Computed values

Within GGA-PBEsol, wurtzite zinc monoxide (remark: without LO-TO splitting) is found to have a top zone-centre optical mode of 532 cm-1. In the lab, it shows a highest zone-centre phonon of 551.7 cm⁻¹ (single crystal, 10 K, inelastic neutron scattering).
Within r²SCAN, Ca2RhGaN [P4/mmm] (remark: without LO-TO splitting) is found to have a top zone-centre optical mode of 729 cm-1.
Within PET-OMAD-S (machine-learned potential), Sc2Se [I4/mmm] (remark: without LO-TO splitting) is found to have a top zone-centre optical mode of 300 cm-1.
SrMoF6 [P312] (+1.6% biaxial strain in the (11-20) plane) was studied in PET-OMat-S (machine-learned potential) (remark: without LO-TO splitting), where its top zone-centre optical mode equals 575 cm-1.
CaRu2SiGe [I4mm] was studied in HSE06 (remark: without LO-TO splitting), where its top zone-centre optical mode equals 401 cm-1.
InGa4As2Sb3 [Imm2] was studied in MACE-MPA-0+D3(BJ) (machine-learned potential) (remark: without LO-TO splitting), where its top zone-centre optical mode equals 239 cm-1.
PdAuIn2 [P-3m1] (+1.5% biaxial strain in the (0001) plane) was studied in r²SCAN (remark: without LO-TO splitting), where its top zone-centre optical mode equals 197 cm-1.
Within r²SCAN, Cu2HgSiSeS2Te [Cm] (remark: without LO-TO splitting) is found to have a top zone-centre optical mode of 463 cm-1.
Within r²SCAN, Ca2Sn3O8 [C2/m] (+2% uniaxial strain along [010]) (remark: without LO-TO splitting) is found to have a top zone-centre optical mode of 622 cm-1.
SrAlF6 [Fm-3m] (on the lattice of CaAlF6) was studied in SevenNet-l3i5 (machine-learned potential) (remark: without LO-TO splitting), where its top zone-centre optical mode equals 643 cm-1.
Mg2SO [Cmmm] (+1.8% shear strain between [010] and [100]) was studied in r2SCAN+D3(BJ)-ATM (remark: without LO-TO splitting), where its top zone-centre optical mode equals 556 cm-1.
Within SevenNet-l3i5 (machine-learned potential), IrAlO4 [I41md] (remark: without LO-TO splitting) is found to have a top zone-centre optical mode of 792 cm-1.